First-principles data

Sn3SeTe2 [C2/c, #15] by r2SCAN => unit cell dimension a 7.633 Å, unit cell dimension b 13.34 Å, lattice parameter c 7.672 Å, density 6.230 g/cm^3, average nearest-neighbor distance 3.055 Å, conventional unit-cell parameter β 109.6 °
V3B4 [Immm], +1.5% uniaxial strain along [001] by r2SCAN => unit cell dimension a 2.966 Å, unit cell dimension b 3.018 Å, lattice parameter c 13.36 Å, density 5.446 g/cm^3, average nearest-neighbor distance 1.964 Å, distance from boron to the closest atom in its first coordination shell 1.747 Å [measured: V3B4 (Immm): a = 2.982, b = 3.06, c = 13.225 Å (295 K, diffraction, on the paper's own axes); unstrained V3B4 (Immm): density = 5.46 g/cm³ (X-ray)]
Ag4CuAuNb2Te8 [I-4m2], at 4.5 GPa by HSE06 => unit cell dimension a 8.662 Å, lattice parameter c 11.83 Å, density 7.105 g/cm^3, average nearest-neighbor distance 2.621 Å, distance from copper to the closest atom in its first coordination shell 2.521 Å, maximum first-shell bond length around copper 2.521 Å
UCo2P2 [P4/nmm] by PBEsol => unit cell dimension a 3.886 Å, density 10.40 g/cm^3, average nearest-neighbor distance 2.360 Å
Ag2Sb2MnSe6 [C2/m, #12] by r2SCAN => unit cell dimension a 6.850 Å, unit cell dimension b 11.72 Å, lattice parameter c 7.001 Å, density 6.241 g/cm^3, average nearest-neighbor distance 2.703 Å
RbVBr6 [F-43m, #216] by HSE06 => unit cell dimension a 10.57 Å, density 3.459 g/cm^3, average nearest-neighbor distance 2.585 Å, distance from vanadium to the closest atom in its first coordination shell 2.419 Å, maximum first-shell bond length around vanadium 2.419 Å
WMoSi3C5 [R3m, #160], -3% biaxial strain parallel to (0001) by r2SCAN => unit cell dimension a 3.005 Å, lattice parameter c 41.62 Å, density 6.490 g/cm^3, average nearest-neighbor distance 1.889 Å, distance from molybdenum to the closest atom in its first coordination shell 1.999 Å, maximum first-shell bond length around molybdenum 2.113 Å
Mo2Co5Rh [Amm2], +1% biaxial strain in the (010) plane by PBEsol => unit cell dimension a 4.124 Å, unit cell dimension b 5.113 Å, lattice parameter c 8.916 Å, density 10.41 g/cm^3, average nearest-neighbor distance 2.499 Å, distance from molybdenum to the closest atom in its first coordination shell 2.480 Å